First-principles data

At the DFT (PBEsol) level, a neutral Ir-on-Zn antisite in Ca2Ir4ZnGa3 (space group P-4m2) (40-atom cell, from the pure elements) shows a formation energy E_f of 1.22 eV.

At the r2SCAN meta-GGA level, C substituting for N (C_N) in SrCa₂ZnN (space group Pmmm, orthorhombic) (1/6 substitution) shows an electronic density of states near the Fermi level (within about 0.4 eV) of 0.698 states/eV per atom.

At the r2SCAN+SOC level, a neutral Ta vacancy (Vac_Ta) (site 1 of 2) in Ta₃V₂N₅ (space group P6̄m2, hexagonal) (40-atom supercell) shows an electronic density of states near the Fermi level (within about 0.4 eV) of 0.191 states/eV per atom.

At the r2SCAN+D3(BJ)+SOC level, the (001) surface of CaAs2 (space group Pnma) (20.7 Å film) (remark: doubtful: it includes the strain energy of another functional's geometry) shows a surface energy per unit area of 0.93 J m-2.

According to vdW-DF2, CaAu₂Al (space group Pnma, orthorhombic) has a calculated energy gap of 0.00 eV.

At the r2SCAN meta-GGA level, Al substituting for Ga (Al_Ga) (site 3 of 3) in Mg₂AgGa₈ (space group Cmmm, orthorhombic) (1/24 substitution) shows a cell length a of 5.769 Å, a lattice parameter b of 5.787 Å, a cell parameter along the c axis of 12.00 Å, a mean dopant-site bond length (CN = 10) of 2.855 Å and a relative variation of the volume per atom of -0.232 %.

According to vdW-DF-C09, a neutral Ga vacancy (V_Ga) (8-fold site) in Mg₄LaGa₃ (space group P4/mmm, tetragonal) (32-atom supercell) has an electronic density of states near the Fermi level (within about 0.4 eV) of 0.378 states/eV per atom.

According to HSE06 hybrid DFT, a neutral Nb vacancy (V_Nb) (4-fold site) in Nb₅Si₂P (space group Fmmm, orthorhombic) (32-atom host supercell, chemical potentials taken from the elemental phases) (remark: doubtful: it includes the strain energy of another functional's geometry) has a formation energy E_f of 2.22 eV.

At the r2SCAN+D3(BJ) level, Zn substituting for Ag (5-fold site) in BaAg3Sn (space group I4mm) (1 in 15) shows a substitution energy of -0.28 eV.

At the HSE06+D3(BJ) level, Bi₄As₂S₃ (space group P3̄m1, trigonal) shows a calculated width of the largest electronic gap close to E_F of 0.888 eV and a calculated highest occupied to lowest unoccupied eigenvalue gap of 0.888 eV.

According to HSE06 hybrid DFT, the (112̄0) surface of Sc₂SbTe (space group P6₃/mmc, hexagonal) (t_film = 6.1 Å) has an E_vac − E_F of 3.77 eV.

At the SevenNet-0 (machine-learned potential) level, Lu substituting for Y (Lu_Y) in 3R-YCuO₂ (1/7 substitution) shows a substitution energy of -0.28 eV.

According to HSE06 hybrid DFT, the (110) surface of RhNi4 (space group I4/m) (4.0 Å film) (remark: doubtful: the cells may be in different spin or electronic states, so their differences needn't come from the stated change) has an electronic density of states near the Fermi level (within about 0.2 eV) of 0.187 states/eV per atom, a degree of spin polarisation around E_F of 66.85 % and a largest local spin magnetic moment μ_spin of 1.187 Bohr magnetons.

According to HSE03, the (001) surface of AlSiP₃ (space group Pnma, orthorhombic) (t_film = 6.1 Å) has a calculated direct band gap of 1.909 eV.

At the r2SCAN meta-GGA level, TiFePd₄ (space group Cmmm, orthorhombic) shows an electronic density of states near the Fermi level (within about 0.4 eV) of 0.625 states/eV per atom, a degree of spin polarisation around E_F of -41.63 % and a largest local spin magnetic moment μ_spin of 3.161 Bohr magnetons.

According to HISS, the (11-20) surface of CoPt2Ni (space group R-3m) (6.7 Å film) has a calculated energy gap of 0.00 eV.

According to r2SCAN meta-GGA, Co4SiGe (space group Pmn21) (remark: doubtful) has a V/N of 10.9 A^3/atom.

At the r2SCAN+rVV10 level, the (001) surface of CoCu₂Al₄ (space group C2/m, monoclinic) (t_film = 8.0 Å) shows a surface energy per unit area of 1.27 J m-2.

At the RS-DDH level, Ga6N3P2As (space group C222) shows a calculated width of the largest electronic gap close to E_F of 1.470 eV and a calculated highest occupied to lowest unoccupied eigenvalue gap of 1.470 eV.

At the HSE06 hybrid DFT level, the (101̄0) surface of Nb₂RuAl₃ (space group P6₃/mmc, hexagonal) (t_film = 13.4 Å) (remark: doubtful: it includes the strain energy of another functional's geometry) shows a surface energy per unit area of 1.89 J m-2.

At the r2SCAN meta-GGA level, the (100) surface of Fe4Co3Pd (space group I4/mmm) (9.6 Å film) shows a magnetic moment of 2.28 μB/atom.

According to r2SCAN+rVV10, the (112̄0) surface of Y₂NiZnO₆ (space group R3̄, rhombohedral) (t_film = 8.1 Å) has an electron affinity (EA) of 5.90 eV.

At the r2SCAN+rVV10 level, hexagonal GST-147 shows a cell length a of 4.269 Å and a cell parameter along the c axis of 24.08 Å. Experiment gives it a = 4.27, c = 23.84 Å (powder, X-ray diffraction).

At the DFT (PBEsol) level, the (010) surface of Zn₂SeTe (space group Cm, monoclinic) (t_film = 10.4 Å) shows an electron affinity (EA) of 3.66 eV.